Simulation summary

GGA-PBEsol run on ordered Mo₀.₅W₀.₅Se₂, nanosheet finished: valence band maximum below the vacuum level = 5.25 eV
PET-OMAD-S (machine-learned potential) run on Zr₂Au (#139) finished: cell volume per atom = 20.5 Å³/atom; vs experiment: volume 20.52 Å³/atom (diffraction)
GGA-PBE run on LaYCo₄Au₄As₄ (#6) finished: magnetic moment per atom = 0.09 Bohr magnetons per atom
Stillinger-Weber (force field) run on ordered Cd₀.₂Hg₀.₈Te (#119) finished: C44 = 18.58 GPa, Poisson's ratio νH in the Hill approximation = 0.338, longitudinal wave speed cL in a polycrystal = 2.871 km/s, polycrystalline transverse sound velocity = 1.422 km/s, Debye characteristic temperature from elastic data = 147.0 K
r2SCAN meta-GGA run on moissanite-6H (carborundum), As replacing C (site 1 of 3), 1 out of 24 (remark: doubtful: it includes the strain energy of another functional's geometry) finished: ΔE_sub = 4.43 eV
optB86b-vdW run on Ni₃In₂Sb₂ (#8) finished: DOS near EF (about ±0.4 eV) = 0.477 states/eV per atom
r2SCAN meta-GGA run on C15 SrIr₂ finished: DOS near EF (about ±0.4 eV) = 0.888 states/eV per atom
r2SCAN+D3(BJ) run on CdI2-type magnesium diiodide, nanosheet, 2 monolayers finished: reciprocal of the direction-averaged inverse hole effective mass = 0.709 m0